Q: What does DFT-PBEsol give for MgAg2GeSe4 (P1)?
A: The ΔHf is -0.41 eV per atom.

Task: estimate the DFT-r2SCAN result for CaTiPt6 (P4/mmm).
Answer: volume 15.9 Å³/atom

Task: estimate the DFT-HSE06 result for CoPtAgAl3 (I4/mmm) (lattice fixed to that of CoNiAgAl3).
Answer: N(E) within ~0.4 eV of EF 0.164 states/eV per atom, spin polarisation near the Fermi level 17.05 % and maximum atom-resolved spin moment 1.490 μB

Task: estimate the DFT-PBEsol result for ordered GaSi0.5Ge0.5O3 (P31m) (under an applied pressure of 9 GPa).
Answer: calculated Eg (direct) 3.655 eV

Task: estimate the MGGAC result for GdNiBi2 (P4/nmm).
Answer: magnetic moment 1.78 μB/atom

Q: What does mBEEF give for ordered TiSe1.5Te0.25S0.25 (P1) (lattice fixed to that of Mo4Se6TeS)?
A: The N(E) within ~0.4 eV of EF is 0.293 states/eV per atom.

Task: estimate the DFT (LDA) result for MgBeZn2Se4 (I-42m).
Answer: calculated bandgap energy 1.92 eV

Task: estimate the PET-OMat-S (machine-learned potential) result for A15 Zr3Au (Pm-3n) (under biaxial strain of -1% in the (110) plane).
Answer: volume 20.9 Å³/atom
Measurements on unstrained Zr3Au (Pm-3n) find a volume of 20.64 Å³/atom (diffraction).

Task: estimate the DFT-PBEsol result for Sc5HfMn4 (P4/mmm).
Answer: aggregate shear-wave velocity VS 2.373 km/s and Debye temperature derived from elastic moduli 306.7 K

Task: estimate the DFT-HSE06 result for NbCrPt14 (P-1).
Answer: volume 15.2 Å³/atom

Q: What does DFT-r2SCAN give for BaAg2SiO3Se (Cmm2) (under biaxial strain of +2% in the (100) plane, other dimensions fixed) (remark: doubtful)?
A: The hole effective mass (harmonic mean over directions) is 1.256 m_e.

Q: What does BEEF-vdW give for AlB2-type chromium diboride (under biaxial strain of -1.5% in the (0001) plane)?
A: The volume is 7.5 Å³/atom.
In the lab, unstrained CrB2 (P6/mmm) shows a volume of 7.82 Å³/atom (diffraction).